First-principles data

Task: estimate the RPBE result for BaB2S4 (space group Cc).
Answer: theoretical minimum direct energy gap 2.833 eV

Task: estimate the PBEsol result for WPN3 (space group Amm2) (+2% isotropic strain within the (010) plane).
Answer: atomic volume 13.7 Å³ per atom

Q: What does PBE give for w-BN (space group P6_3mc)?
A: The atomic volume is 6.0 Å³ per atom.
Experiment gives BN (F-43m) a volume of 5.91 Å³/atom (diffraction).

Task: estimate the PBE+D3(BJ) result for InS (space group C2/m).
Answer: crystallographic density D_x 5.299 g cm⁻³, mean nearest-neighbour distance 2.552 angstrom, lattice parameter a 11.68 angstrom, b 3.971 angstrom, lattice parameter c 4.252 angstrom and conventional-cell β 111.0 degrees
As measured, InS (orthorhombic, Pnnm) has a density of 5.2 g/cm³ (298 K).

Q: What does HSEsol give for AlCr2VO6 (space group R3) (+2% isotropic strain within the (0001) plane) (remark: not the ground state)?
A: The maximum local spin moment is 2.528 μ_B.

Task: estimate the PBEsol result for Bi2Mg2Sr (space group P-3m1) (using the CaMg2Bi2 cell parameters).
Answer: K_0 47 GPa

Q: What does PBEsol give for ZnCd2S3 (space group I-4m2) (uniaxial strain ε = +3% along [100])?
A: The theoretical E_g is 1.17 eV.

Task: estimate the PBEsol result for SiC (space group P6_3mc).
Answer: atomic volume 10.4 Å³ per atom
When SiC (27-layer polytype, R3m) is measured, the volume is 10.34 Å³/atom (diffraction).

Q: What does r2SCAN give for InCo2Sb (space group P2_1) (uniaxial strain ε = -0.75% along [001])?
A: The elastic strain energy is 0.356 meV per atom and the uniaxial stress (tension positive) is -0.869 GPa.

Task: estimate the PBE result for L10 MnIr (space group P4/mmm).
Answer: D(E) averaged from about 0.4 eV below to about 0.4 eV above E_F 1.047 states/eV per atom and maximum local spin moment 2.377 μ_B

Task: estimate the PET-OMat-S (machine-learned potential) result for LaNdH6 (space group R-3m) (-0.75% biaxial strain in the (0001) plane).
Answer: elastic strain energy 0.730 meV per atom and ⟨σ_∥⟩ (tension positive) -1.533 GPa

Task: estimate the PBE result for ordered Al0.75In0.25N (space group I4/mmm).
Answer: theoretical E_g 2.39 eV